{"compound": "rock salt MgO", "system": "+1.2% biaxial strain in the (111) plane", "method": "RPBE", "energy relative to the unstrained cell [meV/atom]": 3.018, "mean in-plane stress, positive in tension [GPa]": 3.866}
{"compound": "BaO₆SnSrTi", "space_group": "Pmmm", "method": "DFT (LDA)", "hole mass (harmonic mean over directions) [m_e]": 1.049}
{"compound": "CoFeNi₂", "space_group": "Pmm2", "method": "DFT-PBEsol", "net moment [μB/atom]": 1.37}
{"compound": "AgBr₂K", "space_group": "P3̄m1", "system": "+1.5% biaxial strain in the (0001) plane, other dimensions held", "method": "HSE06@PBE", "theoretical smallest direct gap [eV]": 3.642}
{"compound": "N₂SZr₂", "space_group": "P6₃/mmc", "method": "DFT-r2SCAN", "lowest optical phonon at the zone centre (negative if imaginary) [cm⁻¹]": 70.45, "mean electronic relative permittivity": 8.586, "long-wavelength refractive index (mean over directions)": 2.930}
{"compound": "CoRuSn₄", "space_group": "P4/mmm", "method": "RPBE", "density of states within about 0.2 eV of the Fermi level [states/eV per atom]": 0.820, "shear modulus (Hill average) [GPa]": 36.46, "Young's modulus (Hill average) [GPa]": 97.51, "elastic constant C11 [GPa]": 147.5, "elastic constant C12 [GPa]": 78.55, "elastic constant C13 [GPa]": 72.07}
{"compound": "HfZrGe2", "space_group": "P4/mmm", "method": "SevenNet-0 (machine-learned potential)", "elastic constant C44 [GPa]": 12.34, "Poisson's ratio (Hill average)": 0.367, "longitudinal speed of sound in a polycrystal [km/s]": 4.183, "transverse speed of sound in a polycrystal [km/s]": 1.917, "elastic Debye temperature [K]": 235.2}
{"compound": "MoO₆W", "system": "nanosheet", "method": "DFT (LDA)", "remark": "doubtful", "electron affinity [eV]": 7.78}
{"compound": "Ge3C", "space_group": "P3m1", "system": "+1.6% biaxial strain in the (0001) plane, other dimensions held", "method": "DFT (LDA)", "remark": "doubtful", "mean Fermi velocity [10⁵ m/s]": 4.197}
{"compound": "B₂SiV₅", "space_group": "I4/mcm", "system": "-2% biaxial strain in the (001) plane", "method": "PET-OMat-S (machine-learned potential)", "volume [Å³/atom]": 10.9, "lab value": "unstrained B2SiV5 (I4/mcm): volume 11.38 Å³/atom (diffraction)"}
{"compound": "HfO₄W", "space_group": "Cmmm", "system": "-1.2% biaxial strain in the (001) plane", "method": "DFT-PBE", "lattice constant a [Å]": 6.742, "lattice constant b [Å]": 6.914, "lattice constant c [Å]": 3.110, "density [g/cm³]": 9.767, "mean distance to the nearest neighbour [Å]": 2.036, "shortest distance from W to its first shell of neighbours [Å]": 2.004}
{"compound": "TaW₆", "space_group": "I4/mmm", "system": "+1.5% biaxial strain in the (001) plane, other dimensions held", "method": "DFT-r2SCAN", "remark": "doubtful", "density of states within about 0.2 eV of the Fermi level [states/eV per atom]": 0.334}
{"compound": "Ge₃Sc₂Se₃Te₃", "space_group": "C2/m", "system": "+0.8% uniaxial strain along [001]", "method": "DFT-PBE", "longest distance from Sc to its first shell of neighbours [Å]": 3.049, "mean transverse strain [%]": -0.226}
{"compound": "GeMg₂O₂S₂", "space_group": "Cm", "system": "+2.4% biaxial strain in the (001) plane, other dimensions held", "method": "DFT-PBEsol", "hole mass (harmonic mean over directions) [m_e]": 0.711, "energy relative to the unstrained cell [meV/atom]": 7.627, "mean in-plane stress, positive in tension [GPa]": 3.343}
{"compound": "anatase-type O₂Sn", "space_group": "I4₁/amd", "system": "+2.4% biaxial strain in the (001) plane, other dimensions held", "method": "revPBE+D3(BJ)", "energy relative to the unstrained cell [meV/atom]": 15.67, "mean in-plane stress, positive in tension [GPa]": 6.963}
{"compound": "Fe₂Ni₉Pd", "space_group": "Cmmm", "method": "MACE-MPA-0 (machine-learned potential)", "volume [Å³/atom]": 11.5}